| formula | symmetry | system | measured | method | remark | result |
|---|---|---|---|---|---|---|
| PbHfCa2O6 | P4/mmm | - | - | PBEsol0 | - | theoretical band gap 2.83 eV |
| sodium gadolinium sulfide | R-3m | - | - | PBE | - | largest spin moment on one atom 6.924 μB |
| TiGe | F-43m | - | - | r2SCAN | - | energy relative to the P63/mmc structure 577.5 meV/atom |
| TiWTe8 | P422 | -2.4% biaxial strain in the (001) plane | - | PBEsol | - | volume 26.8 Å³ per atom |
| cubic triniobium tin | - | - | volume = 18.49 Å³/atom (diffraction) | PBE | - | volume 18.8 Å³ per atom |
| C15 Co2Hf | Fd-3m | spin polarisation off | - | PBEsol | - | density of states within about 0.2 eV of the Fermi level 1.423 states/eV per atom |
| In3GaZn2O8 | R-3m | - | - | r2SCAN | - | volume 12.2 Å³ per atom |
| BiSrO2I | Cmcm | (010) biaxial strain, ε = -1% | - | PBE | - | energy relative to the unstrained cell 1.621 meV/atom; mean in-plane stress, positive in tension -1.093 GPa |
| cubic RbPbI3 | Pm-3m | - | - | HSE06 | - | theoretical smallest direct gap 1.862 eV |
| EuZnSe2 | R-3m | - | - | MACE-MPA-0 (machine-learned potential) | without LO-TO splitting | highest zone-center phonon 158 cm⁻¹ |
| Zn4SiGe3N8 | P1 | +2.4% uniaxial strain along [010], other dimensions held | - | PBE | - | electron effective mass 0.20 electron masses |
| Al5AgTi2 | P2 | - | - | PET-OMat-S (machine-learned potential) | - | formation energy -0.16 eV per atom |